Calculated properties

With rVV10, we obtain for an ultrathin sheet of bismuth selenoiodide [P21/m, no. 11] (2 layers thick) an electron affinity of 4.83 eV. Measurements on BiSeI (Pnma) find an electron affinity of 4.1 eV (film, UPS ionisation energy minus the measured optical gap). Calculations on an As2BaCaZn(110) slab [Cmc21, no. 36] (thickness t = 16.7 Å) with TM yield an electron affinity of 1.97 eV.